1. Tl4TeO5 (P2_1, monoclinic): DFT-HSE06 computed minimum vertical gap between the valence and conduction bands 2.74 eV
2. ZnRhF7 (Imma, orthorhombic): DFT-PBE net magnetic moment μ 0.0 μB/atom
3. MgOsSn4 (I4/mcm, tetragonal): DFT-r2SCAN modulus of rigidity (G) 63.2 GPa, Young's modulus E 154 GPa
4. RbCuHfS3 (Cmcm, orthorhombic): r²SCAN+rVV10 net magnetic moment μ 0.0 μB/atom
5. Rb2ThO3 (C2/m): DFT-PBE ΔH_f -2.5 eV atom⁻¹
6. SrNiGe2As (I4mm, tetragonal): DFT-r2SCAN mass density 6.34 g/cm^3, energy above the convex hull of competing phases 103 meV per atom, cohesive energy 3.95 eV atom⁻¹, D(E_F) 0.17 per eV per atom
7. LuAu (Cmcm): DFT-PBE bulk modulus K 89 GPa
8. Bi2NiMnO6 (P21/c): r²SCAN+U site magnetic moment (max.) 2.73 μ_B, μ_0M 0.50 T, energy of the lowest non-ferromagnetic order relative to the ferromagnetic state 7 meV per magnetic atom; vs measured: Bi2NiMnO6 (monoclinic double perovskite, C2): saturation moment per atom 0.41 μB (ceramic, 5 K, magnetic hysteresis loop)
9. K2(BF4)Cl (P-4m2, tetragonal): DFT-r2SCAN ΔH_f -2.9 eV atom⁻¹
10. CsSrCuC4 (Cm, monoclinic): DFT-r2SCAN net magnetic moment μ 0.0 μB/atom
11. ZrTa6B4C5 (R3m): DFT-r2SCAN ΔH_f -0.7 eV atom⁻¹
12. BiMnS2Br (C2/m, monoclinic): DFT-r2SCAN volume 24 Å3/atom
13. MgOsSi (Pnma, orthorhombic): DFT-r2SCAN modulus of rigidity (G) 75 GPa, Young's modulus E 196 GPa
14. TiVMn (P4/nmm, tetragonal): DFT-r2SCAN site magnetic moment (max.) 2.34 μ_B, μ_0M 0.00 T, modulus of the electron spin polarization P(E_F) 0.0 %, energy of the lowest non-ferromagnetic order relative to the ferromagnetic state -8.2 meV per magnetic atom
15. Na2BeP2O7 (C2, monoclinic): DFT-HSE06 net magnetic moment μ 0.0 μB/atom
16. Zr3I5Cl (C2/m): r²SCAN+rVV10 ΔH_f -1.2 eV atom⁻¹
17. trirutile LiNbWO6: DFT-HSE06 volume 11 Å3/atom; vs measured: volume 11.29 Å³/atom (diffraction)
18. NaCrN2 (I-42d, tetragonal): r²SCAN+rVV10 mass density 3.30 g/cm^3, energy above the convex hull of competing phases 78 meV per atom, cohesive energy 4.14 eV atom⁻¹, D(E_F) 0.28 per eV per atom
19. manganese monoarsenide (Fm-3m, cubic): DFT-HSE06 volume 18 Å3/atom; vs measured: MnAs (Pnma): volume 16.73 Å³/atom (diffraction)
20. Na2ZnGeO4 (I-42m, tetragonal): DFT-r2SCAN volume 13 Å3/atom; vs measured: Na2ZnGeO4 (Pc): volume 13.26 Å³/atom (diffraction)
21. thallium indium sulfide-II: DFT-HSE06 computed bandgap 1.2 eV; vs measured: TlInS2 (monoclinic layered, C2/c): band gap 2.23 eV (300 K, optical measurements)
22. Ta3S2 (Aem2, orthorhombic): DFT-r2SCAN ΔH_f -0.9 eV atom⁻¹
23. silicon dicarbodiimide (P-4n2, tetragonal): DFT-r2SCAN net magnetic moment μ 0.0 μB/atom
24. MnZr(BO3)2 (R-3): DFT-PBE computed bandgap 2.4 eV
25. Cs2HgZnCl6 (Fm-3m): r²SCAN+rVV10 net magnetic moment μ 0.0 μB/atom
26. thallous bromide (R3m, rhombohedral): r²SCAN+rVV10 volume 39 Å3/atom; vs measured: TlBr (Pm-3m): volume 31.52 Å³/atom (diffraction)
27. B20 nickel monosilicide: DFT-PBE net magnetic moment μ 0.0 μB/atom
28. Co4Al2O9 (P-3c1, trigonal): r²SCAN+U volume 9 Å3/atom
29. hafnium(III) chloride (Pmmn, orthorhombic): DFT-HSE06 computed bandgap 0.8 eV
30. Ni4SnP3 (Pmn21): DFT-r2SCAN ΔH_f -0.4 eV atom⁻¹
31. Li7NH4 (I4/mmm, tetragonal): DFT-r2SCAN net magnetic moment μ 0.0 μB/atom
32. BiHg3I3 (P31m, trigonal): DFT-HSE06 computed bandgap 1.2 eV